DFT results

## hexagonal CsLa₂Au₂Si₄ [P6̄m2, hexagonal], spin polarization neglected
DFT-PBE results
volume per atom: 26 A^3/atom

## SrBr2 [Pnma]
r2SCAN+rVV10 results
volume per atom: 30 A^3/atom
measured: SrBr2 (P4/n): volume = 32.08 Å³/atom (diffraction)

## orthorhombic ordered Mg₀.₅Zn₂.₅N₂ [Pmmn, orthorhombic]
DFT-r2SCAN results
volume per atom: 12 A^3/atom

## BaNiGa2 [Cmcm]
DFT-r2SCAN results
volume per atom: 22 A^3/atom

## tetragonal HfPdPb [P4mm, tetragonal]
r2SCAN+rVV10 results
volume per atom: 22 A^3/atom

## monoclinic TiNbSe₄ [Cm, monoclinic]
r2SCAN+rVV10 results
volume per atom: 22 A^3/atom

## tetragonal Ba₃ClF₅ [P4/mmm, tetragonal]
DFT-r2SCAN results
volume per atom: 21 A^3/atom

## tetragonal Pd₈Sn₂As [P4/mmm, tetragonal]
DFT-r2SCAN results
volume per atom: 16 A^3/atom

## trigonal In₂Zr₄N₅ [P3̄m1, trigonal]
DFT-r2SCAN results
volume per atom: 15 A^3/atom

## orthorhombic YRu₂B₂ [Fddd, orthorhombic]
DFT-PBE results
volume per atom: 14 A^3/atom

## double perovskite Ba2ScNbO6 [Fm-3m]
DFT-r2SCAN results
volume per atom: 14 A^3/atom

## rhombohedral Ac₃SbSe₃ [R3c, rhombohedral]
r2SCAN+rVV10 results
volume per atom: 31 A^3/atom